DFT results

BaAu2Ge2 (I4/mmm, tetragonal); DFT-r2SCAN; volume 22.9 Å³/atom
CaCo4O5 (I-4); r²SCAN+U; volume 12.8 Å³/atom
Li2PtGe (F-43m, cubic); DFT-r2SCAN; volume 13.5 Å³/atom
NaCoCl3 (Cc, monoclinic); DFT-PBE; volume 30.3 Å³/atom
TlLuO2 (P6_3/mmc, hexagonal); r²SCANh; volume 16.0 Å³/atom
Ba3N2(CN2)2 (C2/m); r²SCANh; volume 19.8 Å³/atom
CsTe (Pnma); DFT-PBE; volume 53.5 Å³/atom
SrMgAl (Pnma); DFT-r2SCAN; volume 28.9 Å³/atom
NaAuS (Fddd, orthorhombic); r²SCAN+rVV10; volume 22.2 Å³/atom
NaOCN (R3m); DFT-r2SCAN; volume 13.9 Å³/atom [expt.: volume = 13.93 Å³/atom (diffraction)]
Ra2OI2 (Cm, monoclinic); r²SCAN+rVV10; volume 37.8 Å³/atom
silver sodium nitrite (NaAg(NO2)2) (C2/m, monoclinic); DFT-r2SCAN; volume 13.9 Å³/atom [expt.: NaAg(NO2)2 (F222): volume = 14.32 Å³/atom (diffraction)]